monoclinic CuNiRu2 in Cm was studied in PBEsol, where its volume equals 12.3 Å³ per atom. monoclinic Au2In2O3Te3 in C2 was studied in PBE, where its energy of formation equals -0.43 eV per atom. Within PET-MAD-S 1.6+D3(BJ) (machine-learned potential), trigonal AlGaN2 in P3m1 (under biaxial strain of +2.4% in the (0001) plane, other dimensions fixed) is found to have an energy relative to the unstrained cell of 18.32 meV/atom and a mean in-plane stress, positive in tension of 10.80 GPa. orthorhombic Al5InSb6 in Pmm2 was studied in PBEsol, where its longitudinal speed of sound in a polycrystal equals 4.427 km/s, its transverse speed of sound in a polycrystal equals 2.468 km/s and its elastic Debye temperature equals 263.3 K. Experiment gives SrTiO3 (Pm-3m) a volume of 11.85 Å³/atom (diffraction). orthorhombic SrTiO3 (strontium titanium trioxide) in Amm2 was studied in MS2 (remark: doubtful), where its volume equals 12.0 Å³ per atom. Within rev-vdW-DF2, VZrSSe3 in P3m1 is found to have a density of 5.258 g/cm³, a mean distance to the nearest neighbour of 2.557 Å, a lattice constant a of 3.558 Å, a lattice constant c of 11.84 Å and a mean distance from the Zr site to its 6 nearest neighbours of 2.662 Å. monoclinic PbSn4GeSe6 in C2/m was studied in LDA, where its volume equals 25.2 Å³ per atom. Within GW (G0W0@PBE), trigonal AlGa2Sb3 in P3m1 is found to have a computed band gap of 0.85 eV. Within PBE, Ni8SiGe3 in P-6m2 (at 12 GPa) is found to have a lattice constant a of 3.934 Å, a lattice constant c of 9.908 Å, a density of 8.948 g/cm³, a mean distance to the nearest neighbour of 2.332 Å, a shortest distance from Ni to its first shell of neighbours of 2.271 Å and a longest distance from Ni to its first shell of neighbours of 2.620 Å. In experiments on ZnO (P63mc), the band gap is 3.37 eV (powder, 10 K, photoluminescence). wurtzite ZnO in P63mc was studied in GW (G0W0@LDA), where its computed smallest direct gap equals 2.301 eV. Within r2SCAN+rVV10, hexagonal WReS2Se2 in P-6m2 (ε_[1-100] = +2%, uniaxial) is found to have a density of states at the Fermi level of 0.486 states/eV per atom. L11 NiCu in R-3m was studied in LDA (remark: doubtful), where its density of states within about 0.2 eV of the Fermi level equals 0.902 states/eV per atom. Within rev-vdW-DF2, trigonal MoWTe4 in P-3m1 (under biaxial strain of +1.5% in the (0001) plane, other dimensions fixed) (remark: doubtful) is found to have a mean electron mass of 0.54 electron masses. C15 Mo2Zr ((001) biaxial strain, ε = +0.8%) was studied in EAM (force field), where its lowest optical phonon at the zone centre (negative if imaginary) equals 122.2 cm⁻¹. Experimentally, Te (P3221) has a volume of 33.99 Å³/atom (diffraction). Within SevenNet-0 (machine-learned potential), trigonal tellurium in P3221 (remark: doubtful: it relaxed to a cell whose proportions differ from the given one's by over 8%) is found to have a volume of 32.7 Å³ per atom. A freestanding sheet of Al4TeSe2S (+3% equibiaxial in-plane strain) was studied in CHGNet 0.3.0+D3(BJ) (machine-learned potential), where its mean in-plane stress, positive in tension equals 1.150 N/m. Within PBEsol, monoclinic SnSi3O8 in C2 (+3% axial strain along [010] at fixed cross-section) is found to have an energy relative to the unstrained cell of 0.839 meV/atom and a uniaxial stress, positive in tension of 0.864 GPa. tetragonal Ca2SbTaO6 in I4/m was studied in PBE, where its energy of formation equals -2.43 eV per atom. As measured, NbC (Fm-3m) has a C44 of 150 GPa (rock salt, single crystal), a Poisson's ratio of 0.21 (fcc) and a Debye temperature of 637 K (NaCl type, 298 K, diffraction, X-ray Debye-Waller factors). cubic columbium carbide was studied in AM05, where its elastic constant C44 equals 166.9 GPa, its Poisson's ratio (Hill average) equals 0.234, its longitudinal speed of sound in a polycrystal equals 8.758 km/s, its transverse speed of sound in a polycrystal equals 5.158 km/s and its elastic Debye temperature equals 762.4 K. Within PBEsol, CsCl-type PdMg in Pm-3m (ε_[001] = +1%, uniaxial) (remark: without LO-TO splitting) is found to have a top optical phonon of 252 cm⁻¹. tetragonal ZnMgTe2 in P-4m2 ((110) biaxial strain, ε = +2.4%) was studied in SCAN, where its hole mass (harmonic mean over directions) equals 0.308 m_e. monoclinic Sn2ZrGeSi2N8 in Pm (ε_[001] = -1.5%, uniaxial) was studied in LDA, where its energy relative to the unstrained cell equals 0.505 meV/atom and its uniaxial stress, positive in tension equals -0.820 GPa. Within PBEsol, monoclinic Al2GaIn2P5 in Cm is found to have a volume of 22.2 Å³ per atom. Within PBEsol, a freestanding sheet of PtSe2 (platinum(IV) selenide) (uniaxial ΔL/L0 = +4% along the in-plane direction orthogonal to a shortest lattice vector) is found to have an energy relative to the unstrained cell of 13.16 meV/atom and a uniaxial stress, positive in tension of 2.718 N/m.